Computed values

According to GGA-PBE, Mg4PCl5 [P-62m] has a lowest ω$_{opt}$(Γ) (< 0 if imaginary) of 70.43 1/cm, an average high-frequency dielectric constant of 3.308, a directionally averaged long-wavelength refractive index of 1.819 and a refractive index difference n$_{e}$ − n$_{o}$ of 0.086.
At the PET-OMat-S (machine-learned potential) level, ordered Cd$_{0.75}$Hg$_{0.25}$S$_{0.5}$Se$_{0.5}$ [No. 6] shows a Voigt–Reuss–Hill shear modulus of 15.43 GPa, a VRH Young's modulus of 41.78 GPa, a polycrystalline Poisson's ratio ν (Hill average) of 0.354, a longitudinal sound speed in the polycrystalline material of 3.494 km s⁻¹, a polycrystalline shear wave velocity of 1.662 km s⁻¹ and a θ$_{D}$ from elastic constants of 182.8 K.
At the CHGNet 0.3.0 (machine-learned potential) level, Ga$_{2}$O$_{3}$ [No. 148] (lattice fixed to that of Al$_{2}$O$_{3}$) shows a bulk modulus of 304 GPa. Experiment gives unstrained Ga2O3 (β, C2/m) a bulk modulus of 202 GPa.
According to rev-vdW-DF2, Mo$_{3}$TaS$_{5}$Se$_{3}$ [No. 156] ((0001) biaxial strain, ε = +2%) has a volume of 19.8 Å^3/atom.
At the PW91 level, Nb$_{2}$TiN$_{3}$ [No. 164] shows a volume of 10.4 Å^3/atom.
At the GGA-PBE level, ordered W$_{0.5}$Mo$_{0.5}$N [No. 164] shows an average DOS within approximately ±0.2 eV of the Fermi level of 0.449 states/eV per atom and a ⟨v$_{F}$⟩ of 7.196 10⁵ m/s.
According to PBE+D3(BJ), 1T-PtTe$_{2}$ ((10$\bar{1}$0) in-plane biaxial strain of +2%, no out-of-plane cell relaxation) has an average distance from each atom to its closest neighbor of 2.712 angstrom, a smallest first-neighbour distance of tellurium of 2.712 angstrom and a largest Te–ligand distance in the first coordination shell of 2.728 angstrom.
According to GGA-PBE, Al$_{2}$BiLaO$_{6}$ [No. 164] (remark: doubtful: it includes the strain energy of another functional's geometry) has a formation energy per atom of -2.47 eV atom⁻¹.
According to LDA, calcite (CaCO$_{3}$) has a reciprocal of the direction-averaged inverse hole effective mass of 2.249 mₑ.
According to MACE-MPA-0 (machine-learned potential), alpha-Sn (under an applied pressure of 6 GPa) (remark: without LO-TO splitting) has a highest-frequency Γ mode without LO–TO splitting of 190 1/cm. When Sn (diamond cubic (alpha-Sn), Fd-3m) is measured, the highest zone-centre phonon is 198 cm⁻¹ (film, 300 K, Raman spectroscopy).
At the GGA-PBEsol level, Ba2LaNbO6 [C2/m] (+0.75% biaxial strain in the (010) plane) shows an E$_{strained}$ − E$_{unstrained}$ of 1.105 meV atom⁻¹ and a direction-averaged in-plane stress σ$_{ip}$ (positive for tension) of 1.659 GPa.
At the PET-OMAD-S (machine-learned potential) level, ordered Zr$_{0.5}$Ti$_{0.5}$Si [No. 31] ((001) biaxial strain, ε = -4.5%) shows a volume of 14.9 Å^3/atom.
According to LAK, blue gold (In$_{2}$Au) has an average DOS within approximately ±0.2 eV of the Fermi level of 0.353 states/eV per atom and a ⟨v$_{F}$⟩ of 11.64 10⁵ m/s.
At the GFN1-xTB (tight binding) level, Si$_{3}$GeSn$_{2}$ [No. 119] shows a volume of 25.7 Å^3/atom.
According to GGA-PBEsol, TiTa2MoAl8 [Imm2] has a formation energy per atom of -0.26 eV atom⁻¹.
At the MS2 level, InCuS$_{2}$ [No. 194] (remark: doubtful: it includes the strain energy of another functional's geometry) shows a formation energy per atom of -0.38 eV atom⁻¹. When InCuS2 (I-42d) is measured, the formation enthalpy is -0.5744 eV/atom.